DFT-HSE06 run on ordered Hf0.25Zr0.75Al (space group Cm) finished: ΔHf = -0.5 eV atom⁻¹
HSEsol run on MgCd3S4 (space group P3m1), -1.5% uniaxial strain along [0001] finished: calculated Eg (direct) = 2.515 eV, strain energy = 1.111 meV per atom, uniaxial normal stress (compression negative) = -0.970 GPa
DFT-r2SCAN run on Sr2As2O2S3 (space group C2/m) finished: ρ = 4.104 g cm⁻³, mean nearest-neighbor separation = 2.197 angstrom, cell length a = 12.90 angstrom, unit-cell edge length b = 3.785 angstrom, unit-cell parameter c = 9.311 angstrom, ∠(a, c) of the conventional cell = 126.2 deg
PBEsol on HSE06 bands + SOC run on Ba2AuAs (space group Fm-3m) finished: μn (directional avg., T = 300 K) = 408.0 cm²/(V s), directionally averaged hole mobility at 300 K = 110.4 cm²/(V s)
DFT-HSE06 run on ordered Sn0.5Si0.5S2 (space group I-4) finished: calculated band-gap energy = 3.4 eV
DFT-PBEsol run on LaSF (space group R-3m) finished: V/N = 23 Å^3/atom [experiment: LaSF (P4/nmm): volume = 19.09 Å³/atom (diffraction)]
SevenNet-0 (machine-learned potential) run on CaTi2Au3 (space group P4/mmm) finished: V/N = 19 Å^3/atom
DFT-PBEsol run on SrAg4In (space group F-43m), on the lattice of SrPt4In finished: resistivity ρ at 300 K = 17 μΩ cm